Computed values

Q: What does r2SCAN meta-GGA give for the (11-20) surface of Si2CGe (P3m1) (8.6 Å film)?
A: The work function Φ is 4.6 eV.

Task: estimate the PBE+D3(BJ) result for a nanosheet of Ga2NiS4 (P-3m1) (2L) (remark: not the ground state).
Answer: maximum atom-resolved spin moment 1.276 Bohr magnetons

Task: estimate the DFT (PBEsol) result for GaInO3 (R3c).
Answer: atomic volume 11 Å3/atom
When GaInO3 (P63/mmc) is measured, the volume is 11.42 Å³/atom (diffraction).

Task: estimate the PET-OMat-S (machine-learned potential) result for the IrLaGe3 (100) surface (I4mm) (8.9-Å-thick slab).
Answer: surface energy σ 0.9 J m-2

Task: estimate the r2SCAN meta-GGA result for a neutral vacant thallium site in AlTlF4 (I4/mcm) (supercell of 24 atoms).
Answer: maximum atom-resolved spin moment 0.224 Bohr magnetons

Q: What does PBEsol+D3 give for a nanosheet of In2AsBi (P4mm) (3L) (remark: doubtful)?
A: The work function Φ is 4.2 eV.

Q: What does DFT-LDA give for a neutral vacant sulfur site (next to 3 In) in GaInS2 (P-6m2) (supercell of 32 atoms)?
A: The calculated width of the largest electronic gap close to EF is 0.534 eV and the calculated E_LUMO − E_HOMO is 0.534 eV.

Task: estimate the r2SCAN meta-GGA result for substitutional iridium on the platinum site in half-Heusler PtTiGe (sublattice concentration 1/8) (remark: doubtful: it includes the strain energy of another functional's geometry).
Answer: substitution energy E_sub 0.6 eV

Task: estimate the PBE+D3(BJ) result for substitutional tin on the phosphorus site in Ga3PAs2 (Imm2) (sublattice concentration 1/5).
Answer: calculated width of the largest electronic gap close to EF 0.436 eV and calculated E_LUMO − E_HOMO 0.000 eV

Q: What does DFT (PBE) give for CdZnTe2 (P1)?
A: The calculated width of the largest electronic gap close to EF is 0.880 eV and the calculated E_LUMO − E_HOMO is 0.880 eV.

Task: estimate the DFT (PBEsol) result for the (001) surface of B20 MnSi (P213) (6.7 Å film).
Answer: work function Φ 4.4 eV

Task: estimate the r²SCAN0 result for substitutional bromine on the selenium site in Ga4SeS3 (P3m1) (-2.4% (0001) epitaxial strain, dopant fraction 1/4) (remark: doubtful).
Answer: total spin moment ms of the cell 0.500 Bohr magnetons and maximum atom-resolved spin moment 0.037 Bohr magnetons